Q: What does PW91 give for O3-lithium titanium disulfide (remark: doubtful)?
A: The net spin moment is 0.00 μB per atom.

Q: What does PBEsol give for W3Zr2Si4 in C2/m?
A: The volume per atom is 15.6 A^3/atom.

Task: estimate the LDA result for InGa5P3As3 in Cm (-1.5% biaxial strain in the (001) plane).
Answer: effective mass of electrons 0.09 mₑ

Q: What does r2SCAN give for Sr2HfRuO6 in P4/mbm (-2% biaxial strain in the (001) plane)?
A: The volume per atom is 12.4 A^3/atom.

Q: What does r2SCAN give for CuNi2O3 in P-3m1, No. 164?
A: The DOS within ~0.2 eV of EF is 0.432 states/eV per atom, the spin polarization near EF is 100 % and the highest spin moment of any atom is 1.556 μB.

Q: What does PET-OMat-S (machine-learned potential) give for Rb4CuAsBr3 in P-6m2, No. 187?
A: The formation energy per atom is -1.17 eV per atom.

Q: What does GLLB-SC give for high quartz (silicon(IV) oxide) (uniaxial strain ∥ [1-100]: +4.5%)?
A: The calculated direct band gap is 9.885 eV.
Experiment gives unstrained SiO2 (P42/mnm) an optical gap of 8.75 eV (single crystal, 290 K, optical absorption threshold).

Task: estimate the r2SCAN result for AlP3N4 in Imm2.
Answer: DOS within ~0.2 eV of EF 0.218 states/eV per atom

Task: estimate the HSE06 result for lanthanum orthotantalate (LaTaO4) in P-4m2, No. 115.
Answer: calculated VBM–CBM gap 3.51 eV

Task: estimate the LDA+SOC result for C15 HfMo2.
Answer: DOS within ~0.2 eV of EF 0.539 states/eV per atom

Q: What does HSE06 give for cubic strontium titanium trioxide in Pm-3m, No. 221 (under biaxial strain of -1% in the (001) plane)?
A: The calculated VBM–CBM gap is 3.34 eV.
In the lab, unstrained SrTiO3 (cubic perovskite, Pm-3m) shows a band gap of 3.2 eV.

Q: What does PBEsol give for Fe9NiPd2 in P4/mmm, No. 123?
A: The DOS within ~0.4 eV of EF is 0.989 states/eV per atom, the spin polarization near EF is -53.82 % and the highest spin moment of any atom is 2.795 μB.